Q: What does MACE-MPA-0 (machine-learned potential) give for CdCl2 (I-42d) (remark: doubtful: it relaxed to a cell whose proportions differ from the given one's by over 8%)?
A: The volume is 36 Å³/atom.
In experiments on CdCl2 (R-3m), the volume is 24.94 Å³/atom (diffraction).

Q: What does GFN1-xTB (tight binding) give for monoclinic PdNi3Si4 (Pm, #6) (uniaxially strained by +3.6% along [001]) (remark: doubtful: it relaxed to a cell whose proportions differ from the given one's by over 8%)?
A: The energy relative to the unstrained cell is 3.946 meV/atom and the uniaxial stress, positive in tension is 2.244 GPa.